Formula	Symmetry	System	Method	Remark	Result	experiment
Ga2AlAsSb2	P1	-	TASK	-	optical transition energy (median) 4.438 eV	-
HfPdSi	P31m, no. 157	-	PBEsol	-	average DOS within approximately ±0.4 eV of the Fermi level 0.430 states/eV per atom	-
YIrSi	Pnma	-	HSE06	-	average DOS within approximately ±0.4 eV of the Fermi level 0.261 states/eV per atom	-
helvine (Be3Mn4Si3O12S)	-	-	r2SCAN	not the ground state	mean atomic volume 12.3 A^3/atom	volume = 12.14 Å³/atom (diffraction)
Fe5Ni	P-1, no. 2	-	SevenNet-0 (machine-learned potential)	-	shear modulus (VRH average) 50.94 GPa; Young's modulus (Voigt–Reuss–Hill average) 136.3 GPa; Poisson's ratio (Hill) 0.338; speed of sound (longitudinal, polycrystalline) 5.094 km/s; vt (polycrystal) 2.521 km/s; θD^el 371.4 K	-
BaCoSi2	-	(100)-oriented film, slab thickness of about 10 Å, indexed in the ordered cell, Ba atoms nearest the surface replaced with La	HISS	-	calculated VBM–CBM gap 0.00 eV	-
(001) LaRhSi surface	P213, no. 198	6.3 Å thin film	r2SCAN	-	work function 3.31 eV	-
(11-20) HfZr2NbN4 surface	R-3m, no. 166	6.4 Å thin film	TM	doubtful: it includes the strain energy of another functional's geometry	specific surface energy 2.95 J m-2	-
Ti6Bi2P	P-62m	(10-10) surface, 18.8 Å film	HSE06	-	work function 3.95 eV	-
(110) ZrTi4Co surface	P4/mmm, no. 123	8.3 Å thin film	PBEsol	doubtful	maximum spin magnetic moment on a single atom 0.000 μ_B	-
(100) MgIrZn2 surface	I4/mmm, no. 139	7.6 Å thin film	HISS+SOC	doubtful	average DOS within approximately ±0.2 eV of the Fermi level 0.433 states/eV per atom	-
Ga3Al3PAs5	P1, no. 1	neutral arsenic vacancy (V_As) (site 1 of 5), 24-atom simulation cell	HSE06	-	calculated largest Eg near the Fermi energy 0.213 eV; calculated HOMO-LUMO energy gap ΔEHL 0.000 eV	-
Ca2IrNiO6	C2/m, no. 12	palladium atom occupying an iridium lattice site (Pd_Ir), 1 out of 4	HSE06	-	calculated HOMO-LUMO energy gap ΔEHL 0.000 eV; total magnetic moment per cell 15 μ_B; maximum spin magnetic moment on a single atom 1.728 μ_B	-
ordered Mg0.5Zn0.5Se	Cm, no. 8	neutral magnesium vacancy (V_Mg) (site 2 of 4), 32-atom simulation cell	revM11	doubtful: the run may have ended in a false, metastable or unconverged electronic or spin state	calculated largest Eg near the Fermi energy 1.564 eV; calculated HOMO-LUMO energy gap ΔEHL 0.000 eV	-
LaAg2Al2	P4/nmm, no. 129	neutral silver vacancy (V_Ag) (5-fold site), 40-atom cell, chemical potentials of the pure elements	PBEsol	-	formation energy E_f 1.24 eV	-
Zr4RhGe	I422, no. 97	-	SevenNet-0 (machine-learned potential)	-	formation energy per atom -0.60 eV per atom	-